Computed values

According to PBEsol, NbSiC2 [P3m1, No. 156] has a ρ of 4.977 g cm⁻³, a mean nearest-neighbour distance of 1.962 Å, an a-axis length of 3.196 Å, a lattice constant c of 10.94 Å and an average Nb-site bond length (4 nearest neighbors) of 2.062 Å.
At the PBE+D3(BJ) level, Sn3SSe5 [R3, No. 146] (-1.5% biaxial strain in the (0001) plane) shows a CBM effective mass of 0.29 m_0.
According to PBEsol, Nb3MoO8 [C222, No. 21] (-1.5% uniaxial strain along [001]) has a cell volume per atom of 11.4 Å^3/atom.
At the PBEsol level, MnFePtCo5 [Pmmm, No. 47] (+2% uniaxial strain along [010], other dimensions held) shows a net magnetization of 1.78 μB per atom.
At the PBE level, SrMgH4 [Cmc21] (at 2 GPa) shows a longest Sr–neighbour distance in the first coordination sphere of 2.731 Å and a volume strain εV of -4.904 %.
Experiment gives NiS (P63/mmc) a volume of 13.60 Å³/atom (diffraction). At the PBE level, α-NiS [P6_3/mmc, No. 194] shows a cell volume per atom of 13.4 Å^3/atom.
According to LDA, Sc4In3N7 [R3m, No. 160] has a calculated band gap of 0.72 eV.
According to rev-vdW-DF2, BN [F-43m, No. 216] has a structural energy difference relative to the P63/mmc form of -7.43 meV per atom.